sanguite (KCuCl3) (P21/c): calculated and measured properties

Density. Calculations give 2.86 g/cm³ with DFT (r2SCAN), 2.85 g/cm³ with r²SCAN+rVV10, 2.86 g/cm³ with r²SCAN+U+rVV10 and 2.87 g/cm³ with r²SCAN+U. Experiment gives 2.86 g/cm³ (monoclinic).

Volume. Calculations give 23.17 Å³/atom with r²SCAN+rVV10, 24.28 Å³/atom with r²SCAN+U+rVV10, 24.25 Å³/atom with DFT (r2SCAN) and 24.15 Å³/atom with r²SCAN+U. In the lab it is 24.06 Å³/atom (diffraction).

Formation energy. Calculations give -1.425 eV/atom with r²SCAN+rVV10, -1.35 eV/atom with r²SCAN+U+rVV10, -1.369 eV/atom with DFT (r2SCAN) and -1.361 eV/atom with r²SCAN+U. Experiment gives -667 kJ/mol, or -1.38 eV/atom (formation enthalpy, single crystal, 298.15 K).